crystal; space group; system; experimental value; theory; remark; highest zone-center phonon frequency [cm-1]
rock salt HLi; -; -; highest zone-centre phonon = 590.4 cm⁻¹ (zone-centre TO phonon); PBEsol; without LO-TO splitting; 629
ordered Sn0.2Si0.8C; No. 82; -; -; GFN1-xTB (tight binding); without LO-TO splitting; 784
InGa2Al3N6; P3m1; -1.6% biaxial strain in the (10-10) plane; -; PBE; without LO-TO splitting; 820
AlBN2; P3m1; at 2 GPa; -; LDA; without LO-TO splitting; 1043
Ba2AlNbO6; P4/mmm; -; -; MACE-MPA-0 (machine-learned potential); without LO-TO splitting; 631
B7N2P3As2; Imm2; -; -; GFN1-xTB (tight binding); without LO-TO splitting; 880
HfTa3CN3; Amm2; -; -; PET-OMat-S (machine-learned potential); without LO-TO splitting; 710
CdCo4HgO8; No. 216; -; -; CHGNet 0.3.0 (machine-learned potential); without LO-TO splitting; 544
CGe; No. 194; P = 1.5 GPa; -; r2SCAN+D3(BJ); without LO-TO splitting; 880
HfO2; No. 137; -1% (001) biaxial strain; unstrained HfO2 (P21/c): highest zone-centre phonon = 773 cm⁻¹ (Raman scattering); PBEsol; without LO-TO splitting; 696
O6Pb2SnTi; No. 44; -; -; LDA+U; without LO-TO splitting; 801
K2SeO; P-6m2; -; -; SevenNet-0 (machine-learned potential); without LO-TO splitting; 606
AlCu; No. 187; +0.8% (0001) biaxial strain; -; PBEsol+D3(BJ)-ATM; without LO-TO splitting; 332
LaSc; No. 123; -; -; PBEsol; without LO-TO splitting; 165
LaO3Y; No. 156; -1.2% (11-20) biaxial strain; -; PBE; without LO-TO splitting; 485
Mg6MnO8; No. 225; -; -; MACE-MPA-0 (machine-learned potential); without LO-TO splitting; 574
FeMnPdPt; No. 47; -; -; MACE-MPA-0 (machine-learned potential); "not the ground state; without LO-TO splitting"; 224
K4CdP2; R-3m; +2% uniaxial strain along [0001]; unstrained K4CdP2 (R-3m): highest zone-centre phonon = 355 cm⁻¹ (powder, far-infrared absorption); LDA; without LO-TO splitting; 345
AlBaGe; No. 187; +1.5% (0001) biaxial strain; -; PBEsol; without LO-TO splitting; 322
InN3Sc2; No. 164; -; -; PBEsol; without LO-TO splitting; 629
CsH6MnRb; No. 216; -; -; PBE; without LO-TO splitting; 1666
CoGeLi2O4; No. 10; -; -; SevenNet-0 (machine-learned potential); without LO-TO splitting; 549
CsCu2Br3; Cmcm; on the lattice of CsCu2I3; -; PET-OMat-S (machine-learned potential); without LO-TO splitting; 162
K2PtCl6-type Cl6Rb2Ti; -; -; -; PET-OMat-S (machine-learned potential); without LO-TO splitting; 314
CdHgTe3Zn; No. 156; -; -; PET-OMat-S (machine-learned potential); without LO-TO splitting; 166
wurtzite InSb; P63mc; +1.2% uniaxial strain along [11-20]; unstrained InSb (F-43m): highest zone-centre phonon = 184.8 cm⁻¹; PET-OMat-S (machine-learned potential); without LO-TO splitting; 162
FeSi-type RuSi; -; -; -; PET-OMat-S (machine-learned potential); without LO-TO splitting; 431
B2 CoFe; Pm-3m; -; -; PBEsol; without LO-TO splitting; 258
ZrSe2; -; sheet, +1.2% uniaxial strain along a shortest lattice vector; -; PBE; without LO-TO splitting; 247
CdH2O2; -; 2D sheet; -; PBEsol; without LO-TO splitting; 3771
NbC; P63/mmc; -; -; PBEsol; without LO-TO splitting; 687
CdI3K; No. 221; P = 2 GPa; -; CHGNet 0.3.0 (machine-learned potential); without LO-TO splitting; 119